Formula  Space group  Case  Method  V/N [A^3/atom]  experiment
Mo2W  P-1, no. 2  -  PET-OMAD-S (machine-learned potential)  15  -
zinc-blende ZnPo  -  -  r2SCAN meta-GGA  32  volume 31.39 Å³/atom (diffraction)
chalcopyrite silver indium selenide  I-42d, no. 122  uniaxially strained by +0.8% along [001]  HSE06 hybrid DFT  28  unstrained AgInSe2 (I-42d): volume 27.00 Å³/atom (diffraction)
germanium carbide  R3m, no. 160  -  r2SCAN meta-GGA  12  -
Ti3Si2O  C2/m, no. 12  -  DFT (PBEsol)  13  -
Ti2TaV3C4  P-3m1  at 12 GPa  r2SCAN meta-GGA  11  -
IrMg2O4  P2/m, no. 10  -  HSE06 hybrid DFT  11  -
ScRbCs2F6  Fm-3m, no. 225  -  PET-MAD-S 1.6 (machine-learned potential)  20  -